[SevenNet-l3i5 (machine-learned potential)] HfSnGe2O8 (space group I-4), +0.8% uniaxial strain along [001]: strain energy per atom = 0.370 meV atom⁻¹, uniaxial stress (+ tensile, − compressive) = 1.378 GPa
[hybrid DFT (HSE06)] ZrPbSi2O8 (space group Pmmm): theoretical smallest direct gap = 1.758 eV
[DFT (PBEsol)] dicobalt phosphide (Co2P) (space group Fm-3m), +1.5% biaxial strain in the (001) plane: mean density of states in a window of roughly ±0.2 eV centred on E_F = 0.542 states/eV per atom, Fermi velocity averaged over the Fermi surface = 4.728 10⁵ m/s, strain energy per atom = 7.882 meV atom⁻¹, half-trace of the in-plane stress tensor (compression negative) = 7.423 GPa
[DFT (PBEsol)] BaCaTi2O6 (space group P4/mmm): crystal density = 5.133 g cm⁻³, average nearest-neighbor distance = 2.097 angstrom, lattice parameter a = 3.911 angstrom, unit-cell edge length c = 7.806 angstrom, average of the 12 shortest interatomic distances from the Ca site = 2.717 angstrom
[DFT (PBE)] AuCuSn2 (space group P-3m1), -1.5% uniaxial strain along [1-100]: mean density of states in a window of roughly ±0.2 eV centred on E_F = 0.343 states/eV per atom, Fermi velocity averaged over the Fermi surface = 11.03 10⁵ m/s, uniaxial stress (+ tensile, − compressive) = -0.555 GPa
[PET-OMat-S (machine-learned potential)] PtIn2 (space group I4/mcm): cell volume per atom = 21 Å³ per atom; vs expt.: PtIn2 (Fm-3m): volume = 21.37 Å³/atom (diffraction)
[PET-OMat-S (machine-learned potential)] CrTiN2 (space group P4/mmm): lowest optical phonon frequency at Γ (imaginary shown as negative) = 82.70 cm⁻¹
[DFT (PBE)] PtSi (space group Pm-3m): mean density of states in a window of roughly ±0.2 eV centred on E_F = 0.353 states/eV per atom, Fermi velocity averaged over the Fermi surface = 9.181 10⁵ m/s
[DFT (r2SCAN)] monoclinic gallium(III) sulfide (space group Cc): cell volume per atom = 22 Å³ per atom; vs expt.: volume = 21.34 Å³/atom (294 K, diffraction)
[LAK] ordered HfSnS3.5Te0.5 (space group Cm) (remark: doubtful: it includes the strain energy of another functional's geometry): heat of formation = -1.0 eV atom⁻¹
[DFT (PBEsol)] BaSrHf2O6 (space group Pmm2), +1.2% uniaxial strain along [001]: theoretical smallest direct gap = 3.511 eV
[DFT (PBEsol)] ordered BaZr0.5Ti0.5O3 (space group Fm-3m): heat of formation = -3.3 eV atom⁻¹
[DFT (PBE)] Cd2BeS2Se (space group P3m1): bulk elastic modulus = 55 GPa
[vdW-DF-C09] Ta3VO8 (space group Cmmm): net magnetization = 0.3 Bohr magnetons per atom
[DFT (PBEsol)] Sr2Mn2SiGe (space group Pmm2): crystal density = 4.464 g cm⁻³, average nearest-neighbor distance = 2.742 angstrom, lattice parameter a = 4.258 angstrom, cell parameter along the b axis = 4.580 angstrom, unit-cell edge length c = 7.359 angstrom, average of the 3 shortest interatomic distances from the Mn site = 2.456 angstrom
[DFT (PBE)] Ni6Ga6Sb (space group Immm): net magnetization = 0.0 Bohr magnetons per atom
[PET-MAD-S 1.6 (machine-learned potential)] MgZn4S4Se (space group R3m) (remark: without LO-TO splitting): top zone-centre optical mode = 392 cm⁻¹
[WC] Cd7SeSTe5 (space group Cm), on the lattice of Hg7SeSTe5: conduction-band effective mass = 0.06 m_0
[DFT (PBEsol)] Co3Ni3Cu2 (space group Pmm2), -1% biaxial strain in the (100) plane: lattice parameter a = 2.455 angstrom, cell parameter along the b axis = 4.837 angstrom, unit-cell edge length c = 7.064 angstrom, crystal density = 9.500 g cm⁻³, average nearest-neighbor distance = 2.415 angstrom, shortest Cu–neighbor distance in the first coordination shell = 2.417 angstrom
[DFT (PBEsol)] Sc3InAl2N6 (space group Cm), +1.5% biaxial strain in the (001) plane (remark: without LO-TO splitting): top zone-centre optical mode = 682 cm⁻¹
[PW91] CrCoSeTe (space group P3m1): mean density of states in a window of roughly ±0.2 eV centred on E_F = 0.444 states/eV per atom, Fermi velocity averaged over the Fermi surface = 2.810 10⁵ m/s, spin polarization P close to the Fermi level = 28.03 %, largest single-site spin moment (m_max) = 3.047 μ_B
[DFT-LDA] Fe3RhN (space group Pm-3m), -0.8% biaxial strain in the (111) plane: lattice parameter a = 3.701 angstrom, crystal density = 9.316 g cm⁻³, average nearest-neighbor distance = 2.001 angstrom, shortest Rh–neighbor distance in the first coordination shell = 2.604 angstrom, longest center-to-vertex distance in the Rh coordination polyhedron = 2.630 angstrom, strain component in the direction normal to (111) = 0.654 %
[DFT (PBEsol)] sodium manganese dioxide (NaMnO2) (space group C2/m), on the lattice of NaNiO2: net magnetization = 1.0 Bohr magnetons per atom
[GFN1-xTB (tight binding)] ordered Ga2Sb0.5P1.5As (space group Cm), +1% biaxial strain in the (001) plane: strain energy per atom = 0.971 meV atom⁻¹, half-trace of the in-plane stress tensor (compression negative) = 0.636 GPa